Q: What does r²SCAN give for Ca4Ag16Bi3Sb [P-43m] (remark: doubtful)?
A: The electronic DOS in a window of about ±0.4 eV centered on the Fermi energy is 0.336 states/eV per atom.

Q: What does PET-OMat-S (machine-learned potential) give for HfTaNb2S8 [C2/m] (remark: doubtful: it includes the strain energy of another functional's geometry)?
A: The formation energy per atom is -1.13 eV atom⁻¹.

Task: estimate the PET-OMAD-S (machine-learned potential) result for Mg2Rh5AlB2 [P4/mbm].
Answer: formation energy per atom -0.72 eV atom⁻¹

Task: estimate the SCAN+rVV10 result for ordered Sn1.5Si0.5Se3O [C222].
Answer: electronic DOS in a window of about ±0.4 eV centered on the Fermi energy 0.221 states/eV per atom

Q: What does HSE give for the ScNbO4(100) surface [C2/m] (12.3 Å thick)?
A: The calculated band gap is 4.61 eV.
Experiment gives bulk ScNbO4 (monoclinic wolframite-type, P2/c) a band gap of 4.8 eV (powder, UV-vis diffuse reflectance).

Task: estimate the r2SCAN+SOC result for the TiPtPdAu(100) surface [I-4m2] (7.9 Å thick).
Answer: electronic DOS in a window of about ±0.2 eV centered on the Fermi energy 0.867 states/eV per atom

Q: What does N12-SX give for the (010) surface of Ba2PdPH [P21/m] (8.8 Å film)?
A: The calculated band gap is 1.51 eV.

Q: What does HSE give for a neutral V(Nb) center (site 1 of 5) in Nb5MoC3N3 [P3m1] (48-site supercell)?
A: The electronic DOS in a window of about ±0.4 eV centered on the Fermi energy is 0.267 states/eV per atom.

Q: What does HSE give for Sn4S5 [I4/m] (remark: doubtful: it includes the strain energy of another functional's geometry)?
A: The formation energy per atom is -0.29 eV atom⁻¹.

Q: What does PBEsol+SOC give for GdTe2 [P4/nmm]?
A: The max. atomic spin moment ms is 6.684 Bohr magnetons and the maximum on-site orbital magnetic moment (absolute value) is 0.151 Bohr magnetons.

Task: estimate the SG4 result for the Ti4IrRh(101) surface [P4/mmm] (8.7 Å thick) (remark: doubtful: it includes the strain energy of another functional's geometry).
Answer: γ_surf 2.66 J m-2

Q: What does LDA give for a Cd(Pd) center (next to 4 Ag and 8 Pd) in Pd3Ag [Cmmm] (1-in-27 replacement)?
A: The electronic DOS in a window of about ±0.4 eV centered on the Fermi energy is 1.051 states/eV per atom.

Q: What does r2SCAN+SOC give for a neutral Si(i) center in Y2Ru3RhSi4 [P-4m2] (30-site supercell)?
A: The electronic DOS in a window of about ±0.4 eV centered on the Fermi energy is 0.402 states/eV per atom.

Q: What does r²SCAN give for Zr5Se3S [Cm]?
A: The average distance d_avg from Se to the 6 nearest atoms is 2.795 angstrom and the average distance d_avg from S to the 6 nearest atoms is 2.681 angstrom.

Task: estimate the LDA result for Sr2Hg4In2BiSb [Cm] (remark: doubtful: it includes the strain energy of another functional's geometry).
Answer: formation energy per atom -0.41 eV atom⁻¹

Task: estimate the mBJ result for a Co(Cu) center in CaCu2O2 [I41/amd] (with 12.5% cobalt).
Answer: net spin magnetic moment per cell 2 Bohr magnetons and max. atomic spin moment ms 1.940 Bohr magnetons

Task: estimate the LDA result for a Re(Ge) center (site 1 of 2) in ST12 Ge (1-in-48 replacement) (remark: doubtful: the moment doesn't fit the electron count, so bands are partly filled on this k-mesh).
Answer: net spin magnetic moment per cell 0.745 Bohr magnetons and max. atomic spin moment ms 0.511 Bohr magnetons

Task: estimate the PET-MAD-S 1.6 (machine-learned potential) result for the TiNb2Mo3(010) surface [Amm2] (6.8 Å thick).
Answer: γ_surf 2.59 J m-2

Q: What does HSE give for the Pd8InGa2(001) surface [Immm] (18.2 Å thick)?
A: The electronic DOS in a window of about ±0.2 eV centered on the Fermi energy is 0.274 states/eV per atom.

Task: estimate the rVV10 result for HfSeTe [C2/m].
Answer: electronic DOS in a window of about ±0.2 eV centered on the Fermi energy 0.121 states/eV per atom

Task: estimate the CAM-B3LYP result for YNbSe4 [I41/a].
Answer: calculated band gap 3.73 eV

Q: What does r²SCAN give for the Co2Pt(110) surface [I4/mmm] (5.6 Å thick)?
A: The work function Φ is 4.93 eV.

Q: What does r2SCAN+rVV10 give for a nanosheet of TiSbSe4 [C2/m] (2L)?
A: The calculated band gap is 0.00 eV.

Q: What does r²SCAN give for a Mo(Hf) center in Hf2Zr3CrN6 [P-3m1] (1-in-6 replacement) (remark: doubtful: two programs disagree under PBEsol)?
A: The substitution energy is 2.87 eV.